According to DFT (PBEsol), ZnHfN2 (space group R-3m, #166) has a volume of 10.9 Å³ per atom. At the r2SCAN meta-GGA level, MgScIrPt (space group P4mm, #99) shows a volume of 16.1 Å³ per atom. According to r2SCAN+SOC, Fr2TlScCl6 (space group Fm-3m, #225) has a volume of 34.1 Å³ per atom. At the r2SCAN+SOC level, Mo2CoB2 (space group Immm, #71) shows a volume of 10.1 Å³ per atom. At the DFT-LDA level, Nb3Mo2 (space group I4/mmm) shows a volume of 16.2 Å³ per atom. At the r2SCAN meta-GGA level, Cu2CdTiSTe3 (space group Cm, #8) shows a volume of 26.4 Å³ per atom. According to r2SCAN meta-GGA, monoclinic AlNbO4 (space group C2/m, #12) (uniaxial [010] strain of +3%) has a volume of 11.9 Å³ per atom. According to r2SCAN meta-GGA, ordered Mg0.4Cd0.6Se0.4Te0.6 (space group Imm2, #44) (pressurized to 8 GPa) has a volume of 27.7 Å³ per atom. At the OFR2 level, Tl3AsSe3 (space group R3m, #160) (pressurized to 1.5 GPa) shows a volume of 27.0 Å³ per atom. Experimentally, Tl3AsSe3 (R3m) at ambient pressure has a volume of 28.50 Å³/atom (diffraction). At the PET-OMAD-S (machine-learned potential) level, ordered Sn0.25Ge0.125Si0.625 (space group Cmm2, #35) shows a volume of 23.5 Å³ per atom. At the DFT (PBEsol) level, 9R-BaSiO3 (uniaxial [1-100] strain of -4.5%) shows a volume of 11.4 Å³ per atom. At the r2SCAN meta-GGA level, MnFe2 (space group Cmcm, #63) (+1.2% (100) biaxial strain) shows a volume of 10.2 Å³ per atom. At the MS-B86bl level, ordered Al0.5Ga0.5P0.25As0.75 (space group Pmm2, #25) shows a volume of 22.6 Å³ per atom. According to HSE03+SOC, Zr2Nb (space group I4/mmm, #139) has a volume of 21.3 Å³ per atom. According to HISS, NbTaV (space group Imma) has a volume of 16.7 Å³ per atom. At the PET-MAD-S 1.6 (machine-learned potential) level, vacancy-ordered double perovskite Cs2TeCl6 shows a volume of 32.6 Å³ per atom. Experiment gives Cs2TeCl6 (Fm-3m) a volume of 31.65 Å³/atom (diffraction). According to MACE-MPA-0+D3(BJ) (machine-learned potential), BaSr3O3 (space group R3m, #160) has a volume of 27.9 Å³ per atom. According to r2SCAN meta-GGA, CaYCdAg (space group F-43m, #216) has a volume of 25.4 Å³ per atom. At the SOGGA level, GeSi10C (space group P3m1, #156) shows a volume of 18.4 Å³ per atom. According to r2SCAN meta-GGA, LiClF2 (space group R-3m, #166) has a volume of 13.5 Å³ per atom. According to r2SCAN-L, YNi2Ge (space group R-3m, #166) has a volume of 16.6 Å³ per atom. At the DFT (PBEsol) level, La2Pt2Al (space group Immm, #71) shows a volume of 22.3 Å³ per atom. At the HSE06 hybrid DFT level, CsKZnSiTe4 (space group I222) shows a volume of 35.5 Å³ per atom. At the AM05 level, SrNi2Ge2 (space group I4/mmm) shows a volume of 17.3 Å³ per atom. According to HSE06+D3, LiH2I (space group P21/m) (remark: doubtful) has a volume of 19.4 Å³ per atom. According to MS1, TaPtCu4 (space group F-43m, #216) has a volume of 12.5 Å³ per atom. At the DFT (PBEsol) level, BeCd4SeTe4 (space group R3m, #160) shows a volume of 30.5 Å³ per atom. At the r2SCAN meta-GGA level, ZrSi (space group Fm-3m, #225) shows a volume of 19.7 Å³ per atom. Experimentally, ZrSi (Cmcm) has a volume of 17.49 Å³/atom (diffraction). According to HSE06 hybrid DFT, fluorite-type CoSi2 (uniaxial [111] strain of -2%) has a volume of 12.3 Å³ per atom. In the lab, unstrained CoSi2 (Fm-3m) shows a volume of 12.87 Å³/atom (diffraction). At the r2SCAN meta-GGA level, Sc2GeS (space group R-3m) shows a volume of 19.5 Å³ per atom. According to PET-OMAD-S (machine-learned potential), Na2InAlSeS3 (space group P1) has a volume of 25.0 Å³ per atom. According to DFT (PBEsol), ordered SnPtSTe2.5Se0.5 (space group Cm, #8) has a volume of 24.6 Å³ per atom.